Computed values

Q: What does optB86b-vdW give for As<sub>2</sub>Ba<sub>2</sub>S<sub>6</sub>Zn in P2<sub>1</sub>, no. 4?
A: The net magnetization is 0.00 Bohr magnetons per atom.

Task: estimate the r2SCAN meta-GGA result for iron monoaluminide in P2<sub>1</sub>/m, no. 11.
Answer: calculated band-gap energy 0.00 eV
When FeAl (Pm-3m) is measured, the band gap is 0 eV (metallic, no gap).

Task: estimate the r2SCAN meta-GGA result for CoRh<sub>2</sub> in P-6m2, no. 187.
Answer: crystal density 11.27 g cm⁻³, cohesive energy 5.16 eV/atom and DOS(E<sub>F</sub>) 0.792 per eV per atom

Task: estimate the r2SCAN meta-GGA result for O<sub>56</sub>PtSc<sub>16</sub>Si<sub>15</sub> in R-3m, no. 166.
Answer: formation energy -3.29 eV/atom

Task: estimate the r2SCAN+U+rVV10 result for CuNb<sub>2</sub>O<sub>9</sub>Sr<sub>3</sub> in C2/m, no. 12.
Answer: calculated band-gap energy 2.32 eV

Task: estimate the HSE06 hybrid DFT result for As2O5 in C2/c.
Answer: calculated direct gap E<sub>g</sub>^dir 4.07 eV and calculated E<sub>g</sub> (with SOC) 3.86 eV

Task: estimate the r2SCAN meta-GGA result for a neutral Al vacancy in HfAl4C4 in P63mc.
Answer: change in total supercell magnetisation on introducing a vacancy 0.00 μB

Q: What does r2SCAN meta-GGA give for Hg<sub>2</sub>S<sub>3</sub>Zn in Cmc2<sub>1</sub>, no. 36?
A: The E<sub>b</sub> (hydrogenic donor) is 4.9 meV, the effective donor Bohr radius a<sub>D</sub> is 94.4 Å and the effective static dielectric constant seen by a point charge is 15.6.

Q: What does r2SCAN meta-GGA give for W<sub>3</sub>ZnZr in P4/nmm, no. 129?
A: The shear modulus is 97 GPa and the Young's modulus E is 249 GPa.

Task: estimate the r2SCAN meta-GGA result for alpha-pentalithium aluminate.
Answer: self-trapping energy for holes 0.85 eV and self-trapped hole level depth 2.21 eV

Q: What does r2SCAN meta-GGA give for S<sub>2</sub>SnTa<sub>4</sub>VW<sub>2</sub> in P4/mmm, no. 123?
A: The average volume per atom is 18.4 A^3/atom.

Q: What does r2SCAN meta-GGA give for Al<sub>6</sub>Ba<sub>4</sub>O<sub>13</sub> in R32, no. 155?
A: The net magnetization is 0.00 Bohr magnetons per atom.

Q: What does r2SCAN meta-GGA give for TiTa2Au2C2 in R-3m?
A: The average volume per atom is 14.0 A^3/atom.

Q: What does HSE06 hybrid DFT give for carborundum in P6<sub>3</sub>, no. 173?
A: The calculated band-gap energy is 3.42 eV.
In the lab, SiC (2H, P63mc) shows a band gap of 3.2 eV.

Q: What does HSE06 hybrid DFT give for BiZn6Al6Ir5O24 in P-3m1?
A: The calculated band-gap energy is 2.11 eV.

Q: What does derived from HSE06, and from the study of doping limits (r2SCAN, against HSE06's band edges) give for AlCaN<sub>3</sub>Sn in R3m, no. 160?
A: The energy difference between the n-type and p-type doping limits is 1.35 eV.

Q: What does a learned potential, on slabs that it relaxed and DFT didn't give for MgN<sub>3</sub>SrTa in Cmcm, no. 63?
A: The mean surface energy γ of the equilibrium morphology (slabs relaxed by ML force field, not by DFT) is 1.20 J/m^2, the relative area of the predominant {hkl} family on the equilibrium crystal shape (ECS), from MLIP-optimized slabs without DFT reoptimization is 42 %, the flatness of the equilibrium crystal shape from slabs relaxed with a machine-learning potential rather than DFT is 1.43, the elongation of the Wulff polyhedron based on surface slabs relaxed by a machine-learned force field instead of DFT is 1.22 and the Wulff shape sphericity (MLIP-relaxed slabs, no DFT relaxation) is 0.83.

Task: estimate the r2SCAN meta-GGA result for NiAu6Zn in Fm-3m.
Answer: net magnetization 0.04 Bohr magnetons per atom

Task: estimate the r2SCAN+rVV10 result for Sb<sub>3</sub>Sc<sub>2</sub>ZnZr<sub>3</sub> in P6<sub>3</sub>/mcm, no. 193.
Answer: bulk modulus 109 GPa

Q: What does the study of doping limits (r2SCAN+rVV10, against HSE06's band edges) give for Na2Al2Si2Te2Se5S in P1?
A: The p-type Fermi level limit above E<sub>v</sub> is 1.12 eV, the n-type Fermi-level pinning position below the conduction band edge is 0.94 eV and the lower of the two doping limits, each measured into the gap from its band edge is 0.94 eV.

Q: What does r2SCAN meta-GGA give for Mn<sub>2</sub>NbSi<sub>2</sub>Ti in Pmn2<sub>1</sub>, no. 31?
A: The bulk modulus is 145 GPa.

Task: estimate the PET-MAD corrected by r2SCAN, by classical dynamics result for α-ThSi2-type lanthanum disilicide in I4<sub>1</sub>/amd, no. 141 (temperature: 1200).
Answer: mean linear thermal expansion coefficient from 300 to 1200 K by molecular dynamics with a DFT-corrected potential 15.3 10⁻⁶/K

Q: What does r2SCAN meta-GGA give for Sc2Ge in Pnma?
A: The bulk modulus is 73 GPa.

Q: What does r2SCAN+U give for CsSr7Cu4(AsO4)7(SO4) in Pm?
A: The net magnetization is 0.00 Bohr magnetons per atom.

Task: estimate the the study of a defect (r2SCAN+rVV10, against HSE06's band edges, with one trapped carrier's self-interaction removed) result for Be<sub>Al</sub> in AlBaKTe<sub>3</sub> in Pnma, no. 62.
Answer: formation energy of the dopant with the Fermi level at midgap 0.32 eV

Task: estimate the r2SCAN meta-GGA result for Ge<sub>3</sub>MgNiO<sub>8</sub> in R-3m, no. 166.
Answer: shear modulus 82 GPa and Young's modulus E 202 GPa

Q: What does r2SCAN meta-GGA give for ScZr3C3O in Amm2?
A: The shear modulus is 160 GPa and the Young's modulus E is 384 GPa.

Task: estimate the r2SCAN meta-GGA result for AsZr<sub>3</sub> in P4<sub>2</sub>/n, no. 86 (no spin).
Answer: average volume per atom 20.8 A^3/atom

Q: What does r2SCAN meta-GGA give for a (100)-oriented zirconium silicon selenide surface in P4/nmm, no. 129?
A: The molecular H<sub>2</sub> adsorption energy (DFT, r2SCAN) is -0.21 eV.

Task: estimate the r2SCAN+U result for Mg5NiO6 in Amm2.
Answer: bulk modulus 141 GPa

Task: estimate the r2SCAN+rVV10 result for a (01-12)-oriented Ba<sub>6</sub>Bi<sub>3</sub>RbSrTe<sub>3</sub> surface in R3, no. 146.
Answer: surface energy per unit area 0.54 J/m^2

Task: estimate the r2SCAN meta-GGA result for C<sub>2</sub>UZr in R-3m, no. 166.
Answer: shear modulus 118 GPa and Young's modulus E 287 GPa